DFT results

* In2SnTe (I-42d), Cd substituting for In, 1 in 16: HSE (remark: doubtful: the moment doesn't fit the electron count, so bands are partly filled on this k-mesh) calculated gap between filled and empty levels 0.000 eV, net spin moment of the cell 0.750 μB, largest spin moment on one atom 0.109 μB
* FeSbS (P2_1/c): GGA-PBEsol volume 16.0 Å³ per atom [experiment: volume = 16.59 Å³/atom (diffraction)]
* SrCaZnPAs (Cmc2_1), neutral Zn antisite on the P site, 30-atom host supercell, chemical potentials taken from the elemental phases: r²SCAN+D3(BJ)-ATM (remark: doubtful: it includes the strain energy of another functional's geometry) formation energy 3.67 eV
* NbNi8, slab cut parallel to the (100) plane, film thickness ~11 Å, {110}-oriented with respect to the parent cubic axes: HSEsol density of states within about 0.2 eV of the Fermi level 0.239 states/eV per atom, spin polarisation near the Fermi level 17.41 %, largest spin moment on one atom 0.938 μB